First-principles data

crystal, symmetry, case, theory, remark, result, experiment
orthorhombic RhGeO4, Cmmm, "[010] axis strained by +2%, remaining dimensions unchanged", TPSS, -, density of states within about 0.2 eV of the Fermi level 0.506 states/eV per atom, -
tetragonal Pd2Ni2GeSi, P4mm, -, HSE, -, volume 12.9 Å³ per atom, -
tetragonal YLuBiO2, I4mm, -, HSE, without LO-TO splitting, highest zone-center phonon frequency 553 cm⁻¹, -
monoclinic Mg5ZnO6, P2/m, -, r²SCAN, -, lattice constant a 5.153 Å; lattice constant b 2.978 Å; lattice constant c 7.289 Å; density 4.199 g/cm³; mean distance to the nearest neighbour 2.095 Å; β of the conventional cell 90.02 °, -
trigonal Fe2Co3Sn, P-3m1, -, r²SCAN, -, formation energy -0.10 eV per atom, -
Ba3Zr2SnO9, P-3m1, -, r²SCAN, without LO-TO splitting, highest zone-center phonon frequency 783 cm⁻¹, -
KIn3F4, Pm, -, PET-MAD-S 1.6 (machine-learned potential), -, formation energy -2.12 eV per atom, -
monoclinic CsKAs2O4, C2, -, DFT-LDA, -, hole mass (harmonic mean over directions) 2.226 m_e, -
hexagonal HfTe, P-6m2, -, DFT-LDA, -, density of states within about 0.2 eV of the Fermi level 0.123 states/eV per atom, -
orthorhombic Ba2ZnO3, Immm, -, r²SCAN, -, formation energy -2.16 eV per atom, -
trigonal HfMoS3Te, P3m1, under an applied pressure of 1 GPa, LDA (VWN), -, density of states within about 0.2 eV of the Fermi level 0.630 states/eV per atom, -
orthorhombic NiCu2Sn, Amm2, -, GGA-PBEsol, -, formation energy -0.09 eV per atom, "NiCu2Sn (alloy, Fm-3m): formation enthalpy = -56.39 kJ/mol, or -0.1461 eV/atom (298 K, tin solution drop calorimetry)"
monoclinic TlAlPAs, Cm, lattice fixed to that of InAlPAs, DFT-LDA, -, calculated band gap 0.36 eV, -
ZrPdGe2, P4/nmm, -, GGA-PBEsol, -, formation energy -0.69 eV per atom, -
orthorhombic Mg4Sc4ZnCu, Cmmm, -, optB86b-vdW, -, density of states within about 0.4 eV of the Fermi level 0.958 states/eV per atom, -
hexagonal Ba2SrCl6, P-62m, -, PET-OMat-S (machine-learned potential), without LO-TO splitting, highest zone-center phonon frequency 217 cm⁻¹, -
rhombohedral CsLaTe2, R3m, +2.4% uniaxial deformation along [11-20], GGA-PBEsol, -, "energy relative to the unstrained cell 2.114 meV/atom; uniaxial stress, positive in tension 0.732 GPa", -
1T-stannic selenide, -, "[11-20] axis strained by +4.5%, remaining dimensions unchanged", rVV10, -, calculated band gap 0.00 eV, unstrained SnSe2 (P-3m1): band gap = 1.03 eV
NaAlMo2O8, P-3m1, -, GGA-PBEsol, -, static dielectric constant 8.5, -
Ge3TiO8, Pmmm, -, r²SCAN, -, density 5.647 g/cm³; mean distance to the nearest neighbour 1.893 Å; lattice constant a 2.889 Å; lattice constant b 6.321 Å; lattice constant c 6.339 Å; mean distance from the Ti site to its 6 nearest neighbours 1.937 Å, -
BaYCuSe3, Cmcm, -, GGA-PBEsol, -, calculated band gap 0.81 eV, -
rock salt cadmium(II) sulfide, Fm-3m, -1% uniaxial deformation along [111], PBEsol+D3, doubtful: the gap is so narrow that the bands may be crossed or inverted, calculated band gap 0.10 eV, "unstrained CdS (wurtzite, zincblende): band gap = 2.42 eV (300 K, direct)"
tetragonal Zn3Cu, I4/mmm, -, HSE, -, volume 13.8 Å³ per atom, -
wurtzite-kesterite AZTS, -, -, HISS, -, volume 23.0 Å³ per atom, -